Task: estimate the HSE03 result for rutile manganese(II) fluoride (space group P42/mnm) (+3.6% biaxial strain in the (001) plane) (remark: not the ground state).
Answer: computed energy band gap 3.6 eV
As measured, unstrained MnF2 (rutile, P42/mnm) has a band gap of 9.0 eV.

Task: estimate the PBE+D3(BJ) result for SrPbAsBr (space group Pmm2).
Answer: computed energy band gap 0.3 eV

Q: What does GW (G0W0@PBE) give for Cs2TiCl3Br3 (space group R3m) (at 4.5 GPa)?
A: The computed energy band gap is 3.5 eV.

Q: What does PBE give for ordered Ta0.5Nb0.5Al2 (space group P2)?
A: The computed energy band gap is 0.0 eV.

Task: estimate the PBEsol result for lead tellurite (PbTeO3) (space group P21/m) (-2% uniaxial strain along [010]).
Answer: computed energy band gap 2.2 eV

Task: estimate the HSE06@PBE result for MgZn2O3 (space group Cm) (Cm order with 39% unlike pairs).
Answer: computed energy band gap 3.3 eV
Experiment gives MgZn2O3 (alloy, P63mc) a band gap of 3.99 eV (film, optical transmission).

Task: estimate the HSEsol result for LaYLu2O6 (space group P4/mmm).
Answer: computed energy band gap 2.9 eV

Task: estimate the AM05 result for tin ditelluride (SnTe2) (space group Fd-3m) (+3% biaxial strain in the (001) plane, other dimensions held).
Answer: computed energy band gap 0.0 eV

Q: What does B3PW91 give for cubic cadmium telluride (space group F-43m)?
A: The computed energy band gap is 1.8 eV.
Experimentally, CdTe (F-43m) has a band gap of 1.5 eV (zinc blende).

Q: What does GW (G0W0@PBE) give for rock-salt lithium fluoride (+1% uniaxial strain along [001])?
A: The computed energy band gap is 13.2 eV.
Experimentally, unstrained LiF (Fm-3m) has a band gap of 13.6 eV (direct).

Q: What does HSEsol give for SnSi2O6 (space group C222) (on the lattice of GeSi2O6)?
A: The computed energy band gap is 5.0 eV.

Task: estimate the TPSS result for Pt6SiGe2 (space group P-6).
Answer: computed energy band gap 0.0 eV